Calculations on Th₂Tl [I4/mcm, No. 140] with DFT (r2SCAN) yield a volume of 31.2 Å³/atom. Calculations on Li2ThPt2 [R-3m] with DFT (r2SCAN) yield a volume of 18.4 Å³/atom. Calculations on CrIrO4 [I41md] with DFT (r2SCAN) yield a volume of 10.1 Å³/atom. Calculations on germanium tetrafluoride (GeF₄) [I4̄3m, No. 217] with r²SCAN+rVV10 yield a volume of 14.6 Å³/atom. In experiments on GeF4 (I-43m), the volume is 16.50 Å³/atom (diffraction). Calculations on Ni₃Te₂ [P2₁/m, No. 11] with r²SCAN+rVV10 yield a volume of 17.0 Å³/atom. As measured, Ni3Te2 (P21/m) has a volume of 17.41 Å³/atom (diffraction). With DFT (r2SCAN), we obtain for Co₆GaGe [P4/mmm, No. 123] a volume of 11.3 Å³/atom. Calculations on TlInGa₂Se₄ [I422, No. 97] with DFT (r2SCAN) yield a volume of 26.4 Å³/atom. With r²SCAN+rVV10, we obtain for FeB-type HfB [Pnma] a volume of 12.8 Å³/atom. Calculations on T2-phase sodium niobate with DFT (r2SCAN) yield a volume of 11.9 Å³/atom. In experiments on NaNbO3 (Pbcm), the volume is 11.92 Å³/atom (diffraction). Calculations on Sc3MnC3 [Cmcm] with DFT (r2SCAN) yield a volume of 13.2 Å³/atom. Calculations on Ba₂MgO₃ [P3̄m1, No. 164] with DFT (r2SCAN) yield a volume of 16.9 Å³/atom. Calculations on ZrNbGa₆ [P4/mmm, No. 123] with DFT (r2SCAN) yield a volume of 16.4 Å³/atom. With r²SCAN+rVV10, we obtain for TaNb2VTe8 [C2/m] a volume of 27.3 Å³/atom. With DFT (r2SCAN), we obtain for Li₂SrZn₄ [I4/mmm, No. 139] a volume of 18.6 Å³/atom. With r²SCAN+rVV10, we obtain for ordered AlSb₀.₅As₀.₅ [I4̄2d, No. 122] a volume of 25.8 Å³/atom. With DFT (r2SCAN), we obtain for Mo₂NiP [C2/m, No. 12] a volume of 13.0 Å³/atom.